fergusonite praseodymium orthoniobate
functional: HSE
mean atomic volume: 13.6 Å^3/atom

disodium molybdate (Na<sub>2</sub>MoO<sub>4</sub>) [Fd-3m]
functional: HSE
calculated band-gap energy: 5.98 eV
expt.: optical gap = 4.57 eV (absorption edge from [F(R)hv]^2 plot, UV-Vis diffuse reflectance)

Sr3In2P4 [Pnnm]
functional: the study of doping limits (r2SCAN, against HSE06's band edges)
E<sub>CBM</sub> − E<sub>pin</sub> for n-type doping: -0.49 eV
p-type doping limit relative to the valence band maximum: -0.19 eV
doping limit (lesser of n-type and p-type): -0.49 eV

alacranite (As<sub>8</sub>S<sub>9</sub>) [P2/c], O<sub>i</sub> center
functional: the study of a defect (r2SCAN+rVV10, against HSE06's band edges)
defect formation enthalpy at mid-gap E<sub>F</sub> under the growth conditions most favourable to the defect: 1.10 eV
formation energy of the interstitial with the Fermi level at midgap, referenced to the pure element: -0.99 eV

Dy<sub>3</sub>Au<sub>3</sub>Bi<sub>4</sub> [I-43d]
functional: r²SCAN
remark: 4f moments left out
net magnetic moment μ: 0.00 μB per atom

HgBe2Se3 [Fdd2], no spin
functional: r²SCAN
E<sub>f</sub>: -0.66 eV per atom

Y<sub>12</sub>Bi<sub>3</sub>PO<sub>28</sub> [C2/m]
functional: r2SCANh
calculated band gap with SOC: 2.74 eV
mass density: 6.22 g/cm3
signed distance to the hull of all other phases (positive above): 65 meV per atom

CaLaMgNbO<sub>6</sub> [Pc], non-spin-polarized
functional: r²SCAN
calculated direct band gap: 4.15 eV

Hf4CuGe4 [C2/m], (20-1) surface
functional: r²SCAN
surface energy per unit area: 1.44 J m-2

Mn<sub>3</sub>Ni<sub>12</sub>As [Im-3m]
functional: r²SCAN
maximum local moment m<sub>max</sub>: 3.53 Bohr magnetons
J<sub>s</sub>: 1.17 T
unsigned degree of spin polarisation at E<sub>F</sub>: 16 %
FM stabilisation energy against the most favourable competing order: 60 meV per magnetic atom

DyPdIn<sub>5</sub> [P4/mmm]
functional: r²SCAN
shear elastic modulus: 29 GPa
Young's modulus E: 76 GPa

CuInSiSe<sub>4</sub> [I-4]
functional: a fit to the RPA's screening (on r2SCAN's bands)
inverse screening length: 1.20 Å⁻¹

Cd4Al6O12Te [I-43m]
functional: r²SCAN
bulk modulus B: 107 GPa

Dy<sub>3</sub>Au<sub>3</sub>P<sub>4</sub> [I-43d]
functional: r²SCAN
mass density: 9.99 g/cm3
signed distance to the hull of all other phases (positive above): 244 meV per atom

ordered CaMg<sub>0.5</sub>Zn<sub>1.5</sub> [R-3m]
functional: r2SCAN+rVV10
net magnetic moment μ: 0.00 μB per atom

lanthanum orthovanadate (LaVO<sub>4</sub>) [I4<sub>1</sub>/a]
functional: r²SCAN
calculated band-gap energy: 3.51 eV
expt.: LaVO4 (monoclinic monazite, P21/c): band gap = 3.5 eV (powder)